When K2SrSiO4 [I-42m] is calculated with MACE-MPA-0 (machine-learned potential), the volume is 18 Å3/atom.

We ran GFN1-xTB (tight binding) on titanium triselenide [P21/m] (+1.2% shear strain between [010] and [100]) (remark: doubtful) and found that its strain energy is 0.148 meV atom⁻¹ and its stress in shear is 0.199 GPa.

We ran SG4 on ScInS2 [R3m] and found that its volume is 21 Å3/atom.

We ran DD-r2SCANH on NaCd2GaSe2S2 [Fmm2] and found that its calculated E_g is 3.0 eV.

We ran DD-RSH-CAM+SOC on PbCd4Se5 [Imm2] (+1.8% shear strain between [100] and [010]) and found that its calculated E_g is 2.1 eV.

When Ti2SiC [R3m] is calculated with r2SCAN, the heat of formation is -0.9 eV atom⁻¹.

When Co4Ga3Ge [P4/mmm] (-0.5% uniaxial strain along [110]) is calculated with r2SCAN, the lattice parameter a is 2.853 Å, the unit-cell parameter c is 11.49 Å, the ρ is 9.188 g/cm3, the average nearest-neighbour interatomic distance is 2.453 Å, the shortest Ga–neighbor distance in the first coordination shell is 2.458 Å and the largest Ga–ligand distance in the first coordination shell is 2.528 Å.

When CaMn2As2 [P-3m1] (+3% biaxial strain in the (0001) plane, other dimensions held) is calculated with HSE06 (remark: not the ground state; doubtful), the calculated E_g is 0.4 eV.

When LaHf2In3 [P4/mmm] is calculated with PBEsol, the heat of formation is -0.2 eV atom⁻¹.

When Ta6IrPd [I4/mmm] is calculated with r2SCAN, the ρ is 16.81 g/cm3, the average nearest-neighbour interatomic distance is 2.805 Å, the lattice parameter a is 4.632 Å, the unit-cell parameter c is 12.74 Å and the mean Ta-site bond distance (CN = 14) is 2.999 Å.

When Ba3MoO6 [C2/m] is calculated with WC, the calculated E_g is 2.0 eV.

When ordered Cs1.5Rb0.5Te [P-4m2] is calculated with r2SCAN+D3(BJ), the hole effective mass (harmonic mean over directions) is 1.988 m0.

We ran TM on C16 Al2Cu and found that its calculated E_g is 0.0 eV. When Al2Cu (I4/mcm) is measured, the band gap is 0 eV (Al2Cu type, a metal, no gap).

We ran r2SCAN on Li2MgH4 [I4/mmm] (remark: without LO-TO splitting) and found that its highest phonon wavenumber at q = 0 (without LO–TO splitting) is 1671 1/cm.

We ran PBEsol on WRu2Ir [Cmcm] and found that its lowest optical phonon frequency at Γ (imaginary shown as negative) is 105.6 1/cm, its λ is 0.317 and its electronic mean free path ℓ at 300 K is 9.001 nm.

When PtPbPO6 [P312] is calculated with HSE06, the volume is 12 Å3/atom.

We ran HSEsol on ScRuGa [Cmcm] and found that its volume is 16 Å3/atom.

We ran PET-OMat-S (machine-learned potential) on HfZrMoIr [F-43m] and found that its volume is 18 Å3/atom.

When Hf3ZrO [Pm-3m] is calculated with HSE06, the density of states N(E) averaged over approximately E_F ± 0.2 eV is 0.479 states/eV per atom.

We ran r2SCAN on ZrTi2Pd3Zn6 [Imm2] and found that its ρ is 8.278 g/cm3, its average nearest-neighbour interatomic distance is 2.644 Å, its lattice parameter a is 4.385 Å, its b is 13.15 Å, its unit-cell parameter c is 6.252 Å and its mean Ti–neighbor distance (8 nearest neighbors) is 2.651 Å.

We ran optB86b-vdW on CdCN2 [I-42d] and found that its volume is 17 Å3/atom. Experimentally, CdCN2 (R-3m) has a volume of 13.10 Å³/atom (diffraction).

When Mg2SrS3 [P-3m1] is calculated with WC, the calculated E_g is 2.5 eV.

When RbNaPH [P3m1] is calculated with LDA, the calculated direct band gap is 1.459 eV.

When NiZn3 [I4/mmm] is calculated with LDA, the density of states N(E) averaged over approximately E_F ± 0.2 eV is 0.277 states/eV per atom and the mean Fermi velocity ⟨v_F⟩ is 8.002 10⁵ m/s.

When PdPtAgAl [I4/mmm] is calculated with PBEsol (remark: without LO-TO splitting), the highest phonon wavenumber at q = 0 (without LO–TO splitting) is 353 1/cm.

We ran MACE-MPA-0 (machine-learned potential) on TiCu3 [Pm-3m] and found that its heat of formation is 0.1 eV atom⁻¹.

When PdCuAl2 [Fm-3m] is calculated with PET-OMAD-S (machine-learned potential) (remark: without LO-TO splitting), the highest phonon wavenumber at q = 0 (without LO–TO splitting) is 277 1/cm.

We ran SevenNet-0 (machine-learned potential) on La2FeAlO6 [I4/m] (+3% biaxial strain in the (001) plane) (remark: not the ground state) and found that its strain energy is 15.73 meV atom⁻¹ and its half-trace of the in-plane stress tensor (compression negative) is 6.861 GPa.

When cubic YOH [F-43m] is calculated with SevenNet-0 (machine-learned potential), the heat of formation is -2.3 eV atom⁻¹.

We ran PBEsol on Pt3O8 [R-3] and found that its volume is 11 Å3/atom.

When MnIrPtAl [F-43m] is calculated with MACE-MPA-0 (machine-learned potential), the volume is 14 Å3/atom.

When Ti6SnPb [Amm2] is calculated with HSE06, the volume is 18 Å3/atom.